Simulation summary

When ZnSiPSb (I2₁2₁2₁) (at the lattice parameters of ZnSiPAs) is calculated with hybrid DFT (HSE06), the average nearest-neighbor distance ⟨dNN⟩ is 2.301 Å and the mean distance between the antimony site and the 4 closest atoms is 2.474 Å.
We ran HISS on Li₂CuAsS₄ (I4̄2m) and found that its mean atomic volume is 19 A^3/atom.
When SrAsH (P21/m) is calculated with PBEsol+D3, the formation energy is -0.9 eV per atom.
When ordered Ga₀.₆₂₅Al₀.₃₇₅Sb₀.₂₅As₀.₇₅ (Amm2) is calculated with TPSS (remark: doubtful: it includes the strain energy of another functional's geometry), the mixing energy relative to Ga₅Al₃Sb₈ and Ga₅Al₃As₈ in the Amm2 structure is 14.95 meV/atom.
When Ta₂RuRh (Fm3̄m) is calculated with MS-PBEl, the formation energy is -0.3 eV per atom.
We ran PET-OMat-S+D3(BJ) (machine-learned potential) on AlPS2Se2 (C2) and found that its compression modulus is 31 GPa.
When ordered Sc₀.₄Ga₀.₂Al₀.₄N (R3̄m) is calculated with PET-MAD-S 1.6 (machine-learned potential), the formation energy is -1.5 eV per atom.
Experiment gives unstrained Ca2SiO4 (P21/c) a volume of 12.24 Å³/atom (diffraction). When K2NiF4-type Ca₂SiO₄ (+2% isotropic strain within the (100) plane) is calculated with DFT (r2SCAN), the mean atomic volume is 11 A^3/atom.
When antifluorite Sr₂Si is calculated with DFT (r2SCAN), the lattice parameter a is 7.631 Å, the theoretical density is 3.040 g/cm3 and the average nearest-neighbor distance ⟨dNN⟩ is 3.304 Å.
When AgGePSe (R3m) is calculated with DFT (PBEsol), the density of electronic states g(E) within roughly 0.2 eV on either side of the Fermi level is 0.222 states/eV per atom and the mean magnitude of the group velocity on the Fermi surface is 3.761 10⁵ m/s.
When Cu₃In (Pm3̄m) is calculated with DFT (PBEsol), the formation energy is 0.0 eV per atom.
When NaTl2AlF6 (Fm-3m) is calculated with DD-RSH-CAM+SOC, the calculated Eg^dir is 7.237 eV.